Compound  Symmetry  Case  Theory  Remark  Result  measured
V$_3$Fe$_4$ intermetallic  I4/mmm  -  DFT-PBEsol  doubtful  net magnetic moment μ 0.8 Bohr magnetons per atom  -
Ga$_2$S$_2$SeTeZn  P1  -  DD-RSH-CAM  -  lowest photon energy hν with α ≥ 10 μm⁻¹ 3.428 eV; spectral reflectance at 589 nm 21.04 %; refractive index n (λ = 589 nm) 2.695; k at 589 nm 0.000; refractive index n (λ = 193 nm) 2.686; k at 193 nm 1.999  -
Co$_3$NiAl$_4$ intermetallic  Im-3m  lattice parameters set to Co$_3$PtAl$_4$ values  MS-B86bl  -  average DOS within approximately ±0.2 eV of the Fermi level 0.379 states/eV per atom; spin polarization around the Fermi energy 38.85 %; largest on-site spin moment 0.698 μB  -
Hg7Al  Fm-3m  -  PET-OMAD-S (machine-learned potential)  -  formation enthalpy 0.1 eV per atom  -
FeB-type BMn  Pnma  parallel spins  DFT (LDA)  -  largest on-site spin moment 1.600 μB  -
Fe2Pd6CuAg  Cm  -  DFT-r2SCAN  -  unit-cell edge length a 11.19 Å; unit-cell edge length b 2.792 Å; c-axis lattice parameter 9.318 Å; mass per unit volume 10.62 g/cm3; average nearest-neighbor distance ⟨d$_{NN}$⟩ 2.634 Å; cell angle beta (conventional cell) 98.18 degrees  -
RuNi3Cu2  P3m1  -  PET-OMat-S (machine-learned potential)  -  formation enthalpy 0.1 eV per atom  -
cesium sodium arsenide (CsNa$_2$As)  Pmmn  -  DFT-r2SCAN  -  CBM effective mass 0.15 m_0  -
C$_6$H$_8$N$_2$O$_2$  P2$_1$/c  -  HISS  -  calculated E$_g$ (direct) 3.554 eV; harmonic average of the effective mass of holes over crystal directions 2.460 m_0  -
Ti2RuNi2Pt5  P4/mmm  -  DFT-r2SCAN  -  average DOS within approximately ±0.2 eV of the Fermi level 0.929 states/eV per atom; spin polarization around the Fermi energy -34.86 %; largest on-site spin moment 0.800 μB  -
strontium lead hafnium oxide (SrPb$_2$Hf$_3$O$_9$)  Cmmm  -  BEEF-vdW  -  volume per atom 14 Å3/atom  -
Mn$_3$Co intermetallic  P-4m2  -  DFT-PBEsol  -  formation enthalpy 0.0 eV per atom  -
Hf$_3$Pd intermetallic  Pm-3n  -  HSE03  -  average DOS within approximately ±0.2 eV of the Fermi level 0.892 states/eV per atom  -
C$_{12}$H$_{16}$CdN$_2$S$_8$  C2/m  -  rVV10  doubtful  harmonic average of the effective mass of holes over crystal directions 2.499 m_0  -
Be6CdHgSe8  F-43m  -  TPSSh  -  lowest photon energy hν with α ≥ 10 μm⁻¹ 3.687 eV; spectral reflectance at 589 nm 19.92 %; refractive index n (λ = 589 nm) 2.612; k at 589 nm 0.000; refractive index n (λ = 193 nm) 3.367; k at 193 nm 2.017  -
Mn$_3$SeTe$_3$Zn  P3m1  -  DFT-r2SCAN  -  lowest photon energy hν with α ≥ 10 μm⁻¹ 2.894 eV; spectral reflectance at 589 nm 23.53 %; refractive index n (λ = 589 nm) 2.881; k at 589 nm 0.085; refractive index n (λ = 193 nm) 1.693; k at 193 nm 1.854  -
Cu$_2$IrAl$_3$ intermetallic  P4/mmm  -  DFT-HSE06  -  calculated band gap 0.0 eV  -
CCsN  Pmmn  -  DFT-r2SCAN  -  calculated band gap 5.4 eV  -
Sc$_2$AuAl$_3$ intermetallic  P3m1  lattice parameters set to Sc$_2$AuGa$_3$ values  DFT-r2SCAN  -  average DOS within approximately ±0.2 eV of the Fermi level 0.357 states/eV per atom  -
PtCo3Ni  R3m  +0.75% uniaxial strain along [010]  DFT-PBEsol  -  net magnetic moment μ 1.2 Bohr magnetons per atom  -
strontium iridium germanide (Sr$_2$IrGe)  R3m  -  DFT (LDA)  -  average DOS within approximately ±0.2 eV of the Fermi level 0.799 states/eV per atom; VRH shear modulus G 9.23 GPa; VRH Young's modulus 25.61 GPa; elastic constant C$_{11}$ 94.97 GPa; elastic constant C$_{12}$ 52.90 GPa; elastic constant C$_{13}$ 16.24 GPa  -
ZrS2  Fd-3m  -  rSCAN  -  formation enthalpy -1.8 eV per atom  ZrS2 (P-3m1): formation enthalpy = -573 kJ/mol, or -1.98 eV/atom (powder, assessed value from the OECD NEA thermochemical review)
HfZr$_6$In intermetallic  Amm2  uniaxially strained by +0.8% along [001]  PET-OMat-S (machine-learned potential)  -  ΔE vs. the undeformed cell 0.438 meV/atom; σ (uniaxial, tension positive) 0.761 GPa  -
Li$_7$Cu intermetallic  Cmmm  applied [010]–[100] shear of +3%  HISS  -  calculated band gap 0.0 eV  -
Ni$_8$Cd intermetallic  I4/mmm  -  DFT-PBEsol  -  aggregate shear-wave velocity V$_S$ 2.966 km/s; θ$_D$ from the mean sound velocity 441.0 K  -
Cu2WS5  C2/m  -  optB88-vdW  doubtful: it includes the strain energy of another functional's geometry  formation enthalpy -0.4 eV per atom  -
chromium titanium niobium nitride (CrTi$_2$NbN$_4$)  C2/m  -  DFT-PBEsol  -  net magnetic moment μ 0.1 Bohr magnetons per atom  -
CoNi2Se4  C2/m  -0.5% biaxial strain in the (010) plane  DFT-HSE06  -  average DOS within approximately ±0.2 eV of the Fermi level 0.347 states/eV per atom  -
C23H11F5Se2S2  P-1  -  HSE06+D3(BJ)  -  bulk modulus B$_0$ 9 GPa  -
AsBePRb$_4$  R3m  lattice parameters set to Cs$_4$BeAsP values  rSCAN  -  harmonic average of the effective mass of holes over crystal directions 2.307 m_0  -
zirconium germanide (ZrGe$_3$)  Cmcm  -  DFT-r2SCAN  -  calculated band gap 0.0 eV  -
SrAu$_4$Bi$_4$ intermetallic  I4/m  -  DFT-PBEsol  -  volume per atom 26 Å3/atom  -